Simulation summary

Q: What does MACE-MPA-0 (machine-learned potential) give for MgCl2 (magnesium chloride) (No. 122)?
A: The bulk modulus B is 6 GPa.

Task: estimate the GGA-PBE result for LiFeAs (P4/nmm) (spins alternating (100) planes).
Answer: electronic density of states near the Fermi level (within about 0.4 eV) 0.633 states/eV per atom, largest single-site spin moment (m_max) 0.001 Bohr magnetons and E − EFM (reference started ferromagnetic) 4.15 meV per Fe atom

Q: What does GGA-PBE give for B2 GaNi?
A: The D_calc is 8.571 g/cm3, the mean nearest-neighbour distance is 2.528 Å, the a is 2.919 Å and the ⟨dNN⟩ (Ni site, 8-fold coordination) is 2.528 Å.
As measured, it has a = 2.88 Å (CsCl type).

Q: What does GGA-PBE give for ZnO (P42/mnm) (at 4.5 GPa)?
A: The calculated direct gap Eg,dir is 0.969 eV.
In experiments on ZnO (wurtzite, P63mc) at ambient pressure, the band gap is 3.2 eV.

Task: estimate the GGA-PBEsol result for zinc-blende GaN (F-43m).
Answer: static εr 10.5
When it is measured, the static permittivity is 9.3 (zincblende).

Q: What does HSE06@PBE give for ZnSe (zinc selenide) (No. 186)?
A: The calculated direct gap Eg,dir is 2.130 eV.
Experiment gives ZnSe (F-43m) a band gap of 2.71 eV (298 K).

Task: estimate the GGA-PBEsol result for Hg4Mg2S3Te3 (No. 156).
Answer: formation energy from the elements -0.46 eV/atom

Task: estimate the GGA-PBE result for wurtzite AlP (No. 186) (-1% biaxial strain in the (0001) plane).
Answer: softest optical mode frequency at q = 0 (negative if unstable) 103.1 cm^-1

Task: estimate the GGA-PBEsol result for TiMoGe (titanium molybdenum germanide) (No. 160).
Answer: electronic density of states near the Fermi level (within about 0.2 eV) 0.964 states/eV per atom and mean magnitude of the group velocity on the Fermi surface 2.981 10⁵ m/s

Task: estimate the GGA-PBE result for KLaV2O6 (potassium lanthanum vanadium oxide) (No. 123).
Answer: mean atomic volume 11.6 Å3/atom

Task: estimate the HSE result for ScAlO3 (scandium aluminum oxide) (No. 146) (-1.5% biaxial strain in the (0001) plane).
Answer: calculated band gap 6.45 eV

Task: estimate the GGA-PBE result for Cr2P (chromium phosphide) (No. 141) (remark: doubtful).
Answer: D_calc 5.892 g/cm3, mean nearest-neighbour distance 2.353 Å, a 4.565 Å, lattice parameter c 7.300 Å and ⟨dNN⟩ (Cr site, 5-fold coordination) 2.357 Å

Q: What does PET-MAD-S 1.6 (machine-learned potential) give for MoWB8 (molybdenum tungsten boride) (No. 12) (remark: without LO-TO splitting)?
A: The highest phonon wavenumber at q = 0 (without LO–TO splitting) is 898 cm^-1.

Task: estimate the GGA-PBE result for Co3Ir2Si10 (cobalt iridium silicide) (No. 166) (-0.8% biaxial strain in the (010) plane).
Answer: calculated band gap 0.00 eV

Q: What does GGA-PBE give for a freestanding sheet of Hf3ZrSe8 (hafnium zirconium selenide) (+6% uniaxial strain along a shortest lattice vector)?
A: The ionization energy is 5.61 eV.

Q: What does LAK give for Sn2Pb3Si3 (tin lead silicide) (No. 156)?
A: The calculated band gap is 0.00 eV.

Task: estimate the r²SCAN+rVV10 result for t-Se (-2.25% uniaxial strain along [11-20]) (remark: doubtful: it relaxed to a cell whose proportions differ from the given one's by over 8%).
Answer: softest optical mode frequency at q = 0 (negative if unstable) 110.7 cm^-1

Q: What does GGA-PBE give for CSi5 (No. 156)?
A: The D_calc is 2.483 g/cm3, the mean nearest-neighbour distance is 2.139 Å, the a is 3.612 Å, the lattice parameter c is 9.023 Å and the ⟨dNN⟩ (C site, 4-fold coordination) is 2.099 Å.

Q: What does HSE06@PBE give for elpasolite Cs2KInF6 (Fm-3m) (+4.5% shear strain between [110] and [001])?
A: The calculated band gap is 7.59 eV.

Q: What does HSE06@PBE give for LaYS3 (lanthanum yttrium sulfide) (No. 156) (-0.5% uniaxial strain along [11-20])?
A: The calculated direct gap Eg,dir is 3.127 eV.
In the lab, unstrained LaYS3 (P21/m) shows a band gap of 2.0 eV (at an unstated temperature).

Q: What does GGA-PBE give for Au2ScGaSe4 (gold scandium gallium selenide) (No. 164)?
A: The D_calc is 6.645 g/cm3, the mean nearest-neighbour distance is 2.483 Å, the a is 3.941 Å, the lattice parameter c is 15.32 Å and the ⟨dNN⟩ (Se site, 4-fold coordination) is 2.612 Å.

Q: What does r²SCAN+D4 give for Al4TeSeS2 (No. 156) (+3% uniaxial strain along [11-20])?
A: The electron effective mass is 0.57 mₑ.

Q: What does PET-OMat-S (machine-learned potential) give for AgAsO2 (C2) (+1.5% uniaxial strain along [001])?
A: The mean atomic volume is 17.5 Å3/atom.

Task: estimate the rVV10 result for Sn2SSe (No. 31) (at 2 GPa).
Answer: mean atomic volume 25.9 Å3/atom